Computed values

GaAlAsSb (No. 156) was studied in PBE+D3(BJ), where its lowest zone-centre optic mode frequency (negative when imaginary) equals 45.83 1/cm.
CuCo₃ (No. 166) was studied in DFT-PBE, where its DOS within ~0.2 eV of EF equals 1.020 states/eV per atom, its average electron speed at the Fermi level equals 2.983 10⁵ m/s, its spin polarization near the Fermi level equals -68.80 % and its maximum local spin moment equals 1.668 μ_B.
Within DFT (LDA), orthorhombic trichromium dicarbide is found to have a DOS within ~0.4 eV of EF of 0.722 states/eV per atom.
Lu3AlO6 (Pm) was studied in LAK (remark: doubtful: it includes the strain energy of another functional's geometry), where its formation energy per atom equals -3.4 eV per atom.
Ti₃W₄ (No. 69) ([001] axis strained uniaxially by -1.6%) was studied in DFT-PBE, where its unit cell dimension a equals 3.185 Å, its b-axis lattice constant equals 4.575 Å, its lattice parameter c equals 31.30 Å, its density equals 12.80 g cm⁻³, its average nearest-neighbor distance equals 2.712 Å and its shortest Ti–neighbor distance in the first coordination shell equals 2.712 Å.
cesium hexaiodostannate(IV) double perovskite was studied in r²SCAN+SOC, where its average volume per atom equals 46 Å³/atom. Experimentally, it has a volume of 43.67 Å³/atom (293 K, diffraction).
Within PBE+D3(BJ), WReS₄ (No. 187) is found to have a DOS within ~0.2 eV of EF of 0.593 states/eV per atom.
BeSiN2 (P-6m2) was studied in rev-vdW-DF2, where its average volume per atom equals 10 Å³/atom. Experimentally, BeSiN2 (Pna21) has a volume of 8.36 Å³/atom (diffraction).
Within PBEsol+D3, wurtzite GaAs (P63mc) (-3% biaxial strain in the (0001) plane) is found to have a lowest zone-centre optic mode frequency (negative when imaginary) of 48.22 1/cm.
Sc₂LuAlO₆ (No. 187) (under 16 GPa) was studied in DFT-PBE, where its harmonic average of the effective mass of holes over crystal directions equals 1.605 m_0.
Fe₃PtB₄ (No. 6) was studied in DFT-PBEsol (remark: doubtful: the average over energy may be far from the value at the Fermi level itself, and can even change the other way), where its DOS within ~0.2 eV of EF equals 0.647 states/eV per atom.
In₃Ga₃WO₁₂ (No. 146) was studied in DFT-PBE, where its unit cell dimension a equals 9.471 Å, its lattice parameter c equals 8.666 Å, its density equals 6.878 g cm⁻³, its average nearest-neighbor distance equals 1.970 Å, its shortest In–neighbor distance in the first coordination shell equals 2.119 Å and its d_max from In to its first coordination shell equals 2.587 Å.
Within DFT (r2SCAN), ZrTi3Si8 (Amm2) (+1.5% uniaxial strain along [100]) is found to have an average volume per atom of 15 Å³/atom.
Within SevenNet-l3i5+D3(BJ) (machine-learned potential), ScAl5N6 (R3) is found to have a lowest zone-centre optic mode frequency (negative when imaginary) of 181.4 1/cm.
D022 vanadium trialuminide ((001) in-plane biaxial strain of +3.6%, no out-of-plane cell relaxation) was studied in DFT (r2SCAN), where its average nearest-neighbor distance equals 2.741 Å, its shortest Al–neighbor distance in the first coordination shell equals 2.741 Å and its d_max from Al to its first coordination shell equals 2.828 Å.
HfTiSi2 (Cmmm) was studied in DFT-PBEsol, where its unit cell dimension a equals 3.746 Å, its b-axis lattice constant equals 4.403 Å, its lattice parameter c equals 7.571 Å, its density equals 7.514 g cm⁻³ and its average nearest-neighbor distance equals 2.629 Å.